crystal, symmetry, system, theory, V/N [Å³/atom], experiment
Sr6Te3S2Se, C2, -, HSE06 hybrid DFT, 33.0, -
Ir3Ni2, C2/m, -, DFT-LDA, 12.4, -
CsRb3Se2, P-4m2, -, r²SCAN-L, 44.5, -
PbCa2SrTe3Se, Pm, -, GGA-PBEsol, 31.7, -
TiNbSi (titanium niobium silicide), I4mm, -, GGA-PBEsol, 15.5, -
MgSiO3 post-perovskite, Cmcm, -1% uniaxial strain along [010], GGA-PBEsol, 8.1, unstrained MgSiO3 (Pbca): volume = 10.43 Å³/atom (diffraction)
cadmium selenide, P3121, -, AM05, 25.3, CdSe (P63mc): volume = 28.05 Å³/atom (diffraction)
BaCu2 intermetallic, Cmmm, -, r2SCAN meta-GGA, 24.6, -
Be2Si2Bi3Sb, C2, -, HISS+SOC, 25.9, -
W2IrCuAl2 intermetallic, F222, -, PET-OMAD-S (machine-learned potential), 14.8, -
zirconium monosilicide, Fm-3m, -, DFT-LDA, 18.6, ZrSi (Cmcm): volume = 17.49 Å³/atom (diffraction)
Ba2ReH7 (barium rhenium hydride), Cm, -, MS-B86bl, 14.7, -
Zr2TiIr2In3, Amm2, -, r2SCAN meta-GGA, 19.3, -
Ti6NbMoC4 (titanium niobium molybdenum carbide), R3m, -, SevenNet-l3i5 (machine-learned potential), 13.2, -
InSn intermetallic, P4/mmm, +1% uniaxial strain along [100], SevenNet-0 (machine-learned potential), 27.7, -
TiSi3O8, Cmmm, -, rVV10, 8.8, -